Crystal & Symmetry & System & Theory & Remark & Result & measured \\
\hline
PtS & P42/mmc & Mo substituting for Pt, 1 in 16 & DD-r2SCANH & doubtful: the moment doesn't fit the electron count, so bands are partly filled on this k-mesh & calculated widest gap in the density of states around EF 0.338 eV; calculated E_gap (HOMO-LUMO) 0.000 eV; net spin magnetization integrated over the cell 1 μB; maximum site-projected spin moment 0.513 μB & undoped PtS (tetragonal, B17, P42/mmc): optical gap 0.8 eV (polycrystal) \\
Al4In2PSb5 & P1 & neutral vacant aluminum site (site 4 of 4), 24-atom supercell & GGA-PBEsol & - & calculated widest gap in the density of states around EF 0.266 eV; calculated E_gap (HOMO-LUMO) 0.000 eV & - \\
Si6Ge5Sn & P-4m2 & antimony dopant on a germanium site (site 3 of 3), 1 of 20 replaced & r2SCAN+SOC & - & calculated widest gap in the density of states around EF 0.289 eV; calculated E_gap (HOMO-LUMO) 0.000 eV & - \\
Sn3Se3S & - & neutral Sn-on-Se antisite (2-fold site) in a sheet, 28-atom cell & HSE & - & calculated widest gap in the density of states around EF 0.614 eV; calculated E_gap (HOMO-LUMO) 0.614 eV & - \\
HgMgSe2 & I-42d & - & r2SCAN+D3(BJ) & - & calculated widest gap in the density of states around EF 1.262 eV; calculated E_gap (HOMO-LUMO) 1.262 eV & - \\
Ga7P3As2Sb2 & Cm & - & HSE & - & calculated widest gap in the density of states around EF 0.301 eV; calculated E_gap (HOMO-LUMO) 0.301 eV & - \\
Al3GaIn2P6 & C2 & neutral aluminum-on-indium antisite (site 1 of 2), 36-atom supercell & HSE & - & calculated widest gap in the density of states around EF 2.250 eV; calculated E_gap (HOMO-LUMO) 2.250 eV & - \\
Al2GaP2As & I-4m2 & - & WC & - & calculated widest gap in the density of states around EF 1.412 eV; calculated E_gap (HOMO-LUMO) 1.412 eV & - \\
ScSb3Se6 & Cm & - & HSE06+D3(BJ) & - & calculated widest gap in the density of states around EF 0.711 eV; calculated E_gap (HOMO-LUMO) 0.711 eV & - \\
ZrO2 (zirconia) & Pca2_1 & rhenium dopant on a zirconium site, 1 of 8 replaced & HISS & - & calculated widest gap in the density of states around EF 3.839 eV; calculated E_gap (HOMO-LUMO) 3.839 eV; net spin magnetization integrated over the cell 3 μB & ZrO2 (phase not stated): band gap 5.8 eV (gate oxide) \\
Cd5ZnSe5Te & Pmm2 & - & DFT-LDA & - & calculated widest gap in the density of states around EF 0.202 eV; calculated E_gap (HOMO-LUMO) 0.202 eV & - \\
BeAs2 & P2_1/c & neutral arsenic interstitial, 48-atom supercell & HSE & - & calculated widest gap in the density of states around EF 0.960 eV; calculated E_gap (HOMO-LUMO) 0.960 eV; net spin magnetization integrated over the cell 1 μB; maximum site-projected spin moment 0.274 μB & - \\
In2AgTe3I & P1 & neutral vacant indium site (next to 4 Te), 28-atom supercell & HSE & - & calculated widest gap in the density of states around EF 1.005 eV & - \\
Cd5SeTe4 & I-4m2 & phosphorus dopant on a tellurium site (site 2 of 2), 1 of 12 replaced & HSE & doubtful: the k-mesh, or the interpolation on it, may be too coarse & calculated widest gap in the density of states around EF 1.337 eV & undoped Cd5SeTe4 (alloy, F-43m): band gap 1.43 eV (photoluminescence) \\
Ga4CaO7 & C2/c & beryllium dopant on a gallium site (site 2 of 2), 1 of 8 replaced & HISS & - & calculated widest gap in the density of states around EF 4.143 eV; calculated E_gap (HOMO-LUMO) 0.758 eV; net spin magnetization integrated over the cell 1 μB; maximum site-projected spin moment 0.694 μB & - \\
Zn3AsBr2I & Pm & neutral vacant bromine site (3-fold site), 28-atom supercell & r²SCAN & - & calculated widest gap in the density of states around EF 1.278 eV; calculated E_gap (HOMO-LUMO) 0.000 eV & - \\
Al2Si2O7 & P2_1/c & - & HSE & - & calculated widest gap in the density of states around EF 7.096 eV; calculated E_gap (HOMO-LUMO) 7.096 eV & - \\
scheelite-type scandium vanadate & - & lead dopant on a vanadium site, dopant: Pb, 25% & HSE & - & calculated widest gap in the density of states around EF 2.959 eV; calculated E_gap (HOMO-LUMO) 0.037 eV; net spin magnetization integrated over the cell 1 μB; maximum site-projected spin moment 0.258 μB & undoped ScVO4 (I41/amd): optical gap 3.49 eV (77 K, lowest band of the luminescence excitation spectrum) \\
Ca2ScBiO6 & P21/c & Sn substituting for Bi, 1 in 4 & OFR2 & - & calculated widest gap in the density of states around EF 2.240 eV; calculated E_gap (HOMO-LUMO) 0.000 eV & - \\
V2AgNaO4F4 & P2/c & molybdenum dopant on a vanadium site, 1 of 8 replaced & PBE0 & - & calculated widest gap in the density of states around EF 3.450 eV; calculated E_gap (HOMO-LUMO) 3.450 eV; net spin magnetization integrated over the cell 1 μB; maximum site-projected spin moment 0.780 μB & - \\
SnMn2S4 & Cmmm & nitrogen dopant on a sulfur site (5-fold site), 1 of 16 replaced & r²SCAN & - & calculated widest gap in the density of states around EF 0.543 eV; calculated E_gap (HOMO-LUMO) 0.000 eV & - \\
KMnCl3 (potassium manganese chloride) & P-1 & - & r²SCAN & - & calculated widest gap in the density of states around EF 3.963 eV; calculated E_gap (HOMO-LUMO) 3.963 eV & - \\
BeSrSbH & P3m1 & neutral beryllium interstitial, 72-atom supercell & HSEsol & doubtful: the k-mesh, or the interpolation on it, may be too coarse & calculated widest gap in the density of states around EF 1.489 eV; net spin magnetization integrated over the cell 2 μB; maximum site-projected spin moment 0.137 μB & - \\
Sn2ZnCdRb4 & C2/m & - & HSE & - & calculated widest gap in the density of states around EF 0.611 eV; calculated E_gap (HOMO-LUMO) 0.611 eV & - \\